Calculated properties

| crystal | space group | system | functional | volume [A^3/atom] | expt. |
|---|---|---|---|---|---|
| SrLaCu2Ge12 | I4/mmm | - | r²SCAN | 21 | - |
| Hf2 Ir3 Ru3 Sc3 Zr1 | Imm2 | - | PBEsol | 16 | - |
| CdMgZn3O5 | P1 | +1.2% uniaxial strain along [010] | r²SCAN | 13 | - |
| BeHgGe2As4 | P1 | - | PET-OMAD-S (machine-learned potential) | 22 | - |
| Al1 Ni1 Ta6 | Pm-3 | - | HSE06 | 17 | - |
| As2 Cr1 Mo1 | Pmc2_1 | - | HSE06 | 15 | - |
| Hf1 La1 O6 P1 | P312 | - | r²SCAN | 13 | - |
| Ca1 S3 Sb1 | R-3 | - | r²SCAN+D3(BJ) | 26 | - |
| Ga2 Hf6 Pd1 | P-62m | - | AM05 | 19 | - |
| fluorite-type PtSn2 | - | +1.5% biaxial strain parallel to (111) | r²SCAN | 23 | unstrained PtSn2 (Fm-3m): volume 22.19 Å³/atom (diffraction) |
| Ba3W2O9 | R-3m | at 3 GPa | HSE06 | 14 | Ba3W2O9 (R-3c) at ambient pressure: volume 14.80 Å³/atom (diffraction) |
| Ni1 Pt4 Ru1 Si4 | Amm2 | uniaxially strained by +1% along [100] | r²SCAN+SOC | 14 | - |
| C7H7BrN2O | P-1 | - | rVV10 | 10 | volume 10.96 Å³/atom (295 K, diffraction) |
| Cu2 Hg1 S2 Te2 Zr1 | C2 | uniaxially strained by -0.75% along [001] | HSE06 | 26 | - |
| C2 N2 S2 Se1 | Pnma | at 1 GPa | r²SCAN+D4 | 18 | C2 N2 S2 Se1 (Pnma) at ambient pressure: volume 20.37 Å³/atom (diffraction) |
| Cd1 O5 Rh1 Sr2 | Immm | -2.25% biaxial strain parallel to (001) | PBEsol | 14 | - |